DFT-HSE06 gives BiMg₂O₆V (space group Pnma) a static dielectric constant of 11.7.
r2SCAN0 predicts that zircon-type yttrium chromate(V) has a bulk modulus B0 of 144 GPa. Experiment gives it a bulk modulus of 136 GPa (zircon, powder, 300 K, high-pressure XRD).
DFT-PBE predicts that Pb2O3 (space group P21/c) has a volume per atom of 16.3 Å³ per atom. Experimentally, Pb2O3 (P21/c) has a volume of 15.28 Å³/atom (diffraction).
BLYP predicts that cubic SrTiO3 (space group Pm-3m) has a theoretical bandgap of 1.81 eV. Experiment gives SrTiO3 (Pm-3m) a band gap of 3.2 eV (powder, photoelectrochemical photocurrent spectrum).
MS2 gives alpha-Ti (space group P63/mmc) a bulk modulus B0 of 122 GPa. When it is measured, the bulk modulus is 108 GPa (hcp).
HSEsol gives scheelite strontium tungstate (space group I4₁/a) (remark: the highest polar mode's) a TO phonon wavenumber at the Brillouin zone centre of 827 cm^-1.
r2SCANh gives Ba2YGaTe5 (space group Cmc21) a theoretical direct gap Eg^dir of 1.25 eV. In experiments on it, the band gap is 1.08 eV (powder, diffuse reflectance).
revPBE gives B33 HfPt (space group Cmcm) a formation energy per atom of -1.11 eV atom⁻¹. In the lab, it shows a formation enthalpy of -226 kJ/mol (experimental value quoted from Gachon et al.).